{"compound": "FrTlMnF5", "space_group": "Pmmm", "method": "DFT (PBEsol)", "volume [Å³/atom]": 20.3}
{"compound": "In5BAs6", "space_group": "Pm", "system": "-1% biaxial strain in the (001) plane", "method": "r2SCAN meta-GGA", "volume [Å³/atom]": 25.4}
{"compound": "NbCrMo6", "space_group": "P4/mmm", "method": "DFT (PBEsol)", "volume [Å³/atom]": 15.1}
{"compound": "CaZnSi", "space_group": "P63/mmc", "system": "-1.5% biaxial strain in the (0001) plane", "method": "optPBE-vdW", "volume [Å³/atom]": 21.1}
{"compound": "BaCa4Te3Se2", "space_group": "Cm", "system": "-1.2% biaxial strain in the (010) plane", "method": "PET-OMat-S (machine-learned potential)", "volume [Å³/atom]": 31.9}
{"compound": "TiPt2CoGe2", "space_group": "P-6m2", "system": "at 3 GPa", "method": "r2SCAN meta-GGA", "remark": "doubtful", "volume [Å³/atom]": 14.5}
{"compound": "TiO2-II", "space_group": "Pbcn", "method": "MACE-MPA-0 (machine-learned potential)", "volume [Å³/atom]": 10.6, "measured": "TiO2 (P42/mnm): volume = 10.40 Å³/atom (diffraction)"}
{"compound": "Mo3Ru2Cu3", "space_group": "R32", "method": "MS1", "volume [Å³/atom]": 13.7}
{"compound": "Sc3Mn2IrSnGe2", "space_group": "Amm2", "system": "+4.5% uniaxial strain along [010]", "method": "DFT (PBEsol)", "volume [Å³/atom]": 17.4}
{"compound": "YNi7Al4", "space_group": "Pm", "method": "MACE-MPA-0 (machine-learned potential)", "volume [Å³/atom]": 13.3}
{"compound": "Tl2NaLaF6", "space_group": "I4/m", "method": "DFT (PBEsol)", "volume [Å³/atom]": 18.1}
{"compound": "C10H10I4N2Pt", "space_group": "C2/m", "method": "r2SCAN+D3(BJ)", "volume [Å³/atom]": 14.4}
{"compound": "I3F", "space_group": "Cmc21", "method": "PET-MAD-S 1.6+D3(BJ) (machine-learned potential)", "volume [Å³/atom]": 36.2}
{"compound": "Ga3Al5N7P", "space_group": "P3m1", "method": "PET-OMAD-S (machine-learned potential)", "volume [Å³/atom]": 11.7}
{"compound": "Cd3MgS2Te2", "space_group": "Pmm2", "method": "PET-MAD-S 1.6 (machine-learned potential)", "volume [Å³/atom]": 29.4}
{"compound": "wadsleyite (Mg2SiO4)", "space_group": "Imma", "method": "MACE-MPA-0 (machine-learned potential)", "volume [Å³/atom]": 10.0, "measured": "volume = 9.62 Å³/atom (diffraction)"}
{"compound": "RbMg3CdP3", "space_group": "Pmm2", "method": "DFT-LDA", "volume [Å³/atom]": 22.9}
{"compound": "InBr", "space_group": "Fm-3m", "method": "r2SCAN+SOC", "volume [Å³/atom]": 36.3, "measured": "InBr (Cmcm): volume = 32.67 Å³/atom (diffraction)"}
{"compound": "Y3Ga7", "space_group": "Cmmm", "method": "PET-MAD-S 1.6 (machine-learned potential)", "volume [Å³/atom]": 20.4}
{"compound": "Pb4H6Cl10Si4", "space_group": "P-1", "system": "at 4.5 GPa", "method": "rVV10", "volume [Å³/atom]": 19.8}
{"compound": "OsCl4", "space_group": "Cmmm", "method": "rev-vdW-DF2", "volume [Å³/atom]": 23.2}
{"compound": "Sr2LaTaO6", "space_group": "R-3", "method": "HSE06 hybrid DFT", "volume [Å³/atom]": 15.2}
{"compound": "SiHBr3", "space_group": "P63", "method": "rVV10", "volume [Å³/atom]": 28.4}
{"compound": "ScAgCu2F8", "space_group": "I-4", "system": "+2.4% biaxial strain in the (001) plane", "method": "HSE06 hybrid DFT", "volume [Å³/atom]": 12.8}